Crystal; Space group; System; experiment; Theory; Remark; Result
ordered Hf0.25Ti0.75O2; R-3m, no. 166; -; -; PBEsol; -; formation energy -3.0 eV per atom
Ru2Cu; P4/mmm, no. 123; -; -; PBEsol; -; volume 15 Å³ per atom
willemite-II Si3N4; I-43d; +0.5% biaxial strain in the (111) plane; unstrained Si3N4 (P63/m): volume 10.39 Å³/atom (200 K, diffraction); PBE; -; volume 10 Å³ per atom
HfSn3O8; Pmmm, no. 47; -; -; PBE; -; volume 13 Å³ per atom
ordered In0.25Ga0.5Al0.25P; Pm, no. 6; -; -; PET-OMAD-S (machine-learned potential); -; volume 21 Å³ per atom
anti-CdI2-type Ta2C; -; (0001) in-plane biaxial strain of -1%; -; PBEsol; without LO-TO splitting; highest zone-center phonon 681 cm⁻¹
Mo6C5; C2/m; +3% uniaxial strain along [100], other dimensions held; -; vdW-DF-cx; -; density of states within about 0.4 eV of the Fermi level 0.600 states/eV per atom
TaSe2; -; ultrathin sheet; -; PBE; -; work function 5.4 eV
ordered Sn0.5Si0.5O2; P6_3, no. 173; -; -; PBEsol; -; volume 19 Å³ per atom
Ga4Al2N3As3; P3m1, no. 156; -; -; SevenNet-l3i5 (machine-learned potential); -; lowest optical phonon at the zone centre (negative if imaginary) 34.77 cm⁻¹
MgHgSeTe; R3m; -; -; PBE; -; calculated band gap 0.0 eV
NaAlH4; I-4m2, no. 119; -; NaAlH4 (I41/a): volume 11.92 Å³/atom (diffraction); PBE; -; volume 12 Å³ per atom